Calculated properties

[PBEsol] Cu2CoAl (P-3m1), +0.75% uniaxial strain along [0001]: average DOS within approximately ±0.4 eV of the Fermi level = 0.709 states/eV per atom, maximum spin magnetic moment on a single atom = 1.754 μ_B
[PBEsol] Li13Sn5 (P-3m1), +0.8% uniaxial strain along [1-100]: average DOS within approximately ±0.4 eV of the Fermi level = 0.187 states/eV per atom, energy difference ΔE with respect to the unstrained lattice = 0.228 meV/atom, axial stress under uniaxial loading (tensile positive) = 0.495 GPa
[PBE] trigonal niobium tungsten selenide NbWSe4 (P-3m1): average DOS within approximately ±0.4 eV of the Fermi level = 0.378 states/eV per atom
[PBE] Ga5InN6 (P4/mmm), on the lattice of Sc5InN6 (remark: doubtful): average DOS within approximately ±0.4 eV of the Fermi level = 0.072 states/eV per atom
[PBEsol] rhombohedral niobium titanium oxide NbTi3O8 (R-3m), at p = 2.5 GPa (remark: doubtful: the average over energy may be far from the value at the Fermi level itself, and can even change the other way): average DOS within approximately ±0.4 eV of the Fermi level = 0.401 states/eV per atom
[rSCAN] trigonal Ti2Se3Te (P-3m1), constrained to the Hf2Se3Te lattice (remark: doubtful): average DOS within approximately ±0.4 eV of the Fermi level = 0.330 states/eV per atom
[PBE] CrNbS2O10 (P4), +3% uniaxial strain along [100] (remark: doubtful): average DOS within approximately ±0.4 eV of the Fermi level = 0.267 states/eV per atom, spin polarization around the Fermi energy = 49.31 %
[LDA] orthorhombic lead cadmium tin telluride Pb3CdSn2Te6 (Cmmm) (remark: doubtful): average DOS within approximately ±0.4 eV of the Fermi level = 0.117 states/eV per atom
[PBEsol] Ir3Ni3Cd8 (C2/m), +2.4% biaxial strain in the (010) plane: average DOS within approximately ±0.4 eV of the Fermi level = 0.776 states/eV per atom
[PBEsol] trigonal Ge6Si5C (P3m1), -0.8% biaxial strain parallel to (11-20): average DOS within approximately ±0.4 eV of the Fermi level = 0.093 states/eV per atom, energy difference ΔE with respect to the unstrained lattice = 1.559 meV/atom, ⟨σ∥⟩ (tension positive) = -1.569 GPa
[PBE] tetragonal copper manganese antimonide CuMnSb (I-4m2), uniaxial [110] strain of +2%, laterally clamped: average DOS within approximately ±0.4 eV of the Fermi level = 0.371 states/eV per atom, maximum spin magnetic moment on a single atom = 3.970 μ_B, energy difference ΔE with respect to the unstrained lattice = 1.993 meV/atom, axial stress under uniaxial loading (tensile positive) = 1.887 GPa; vs experimental value: unstrained CuMnSb (F-43m): ordered moment = 3.4 μB (for Mn, 10 K, time-of-flight neutron powder diffraction refinement)
[PBEsol] tetragonal vanadium germanide V5Ge3 (I4/mcm): average DOS within approximately ±0.4 eV of the Fermi level = 0.773 states/eV per atom
[PBE+D3] monoclinic Si3C2Ge (Cm): average DOS within approximately ±0.4 eV of the Fermi level = 0.147 states/eV per atom
[r²SCAN] Nb2TiWO8 (Cm), -1.5% uniaxial strain along [001]: average DOS within approximately ±0.4 eV of the Fermi level = 0.297 states/eV per atom, energy difference ΔE with respect to the unstrained lattice = 1.726 meV/atom, axial stress under uniaxial loading (tensile positive) = -3.025 GPa
[r²SCAN] monoclinic Pt5Ni3Ge2Si6 (Pm), +2.4% axial strain in the [100] direction: average DOS within approximately ±0.4 eV of the Fermi level = 0.250 states/eV per atom, energy difference ΔE with respect to the unstrained lattice = 3.938 meV/atom, axial stress under uniaxial loading (tensile positive) = 3.616 GPa
[PBE] Zr3Ta5C8 (R-3m), -0.8% uniaxial strain along [0001]: average DOS within approximately ±0.4 eV of the Fermi level = 0.278 states/eV per atom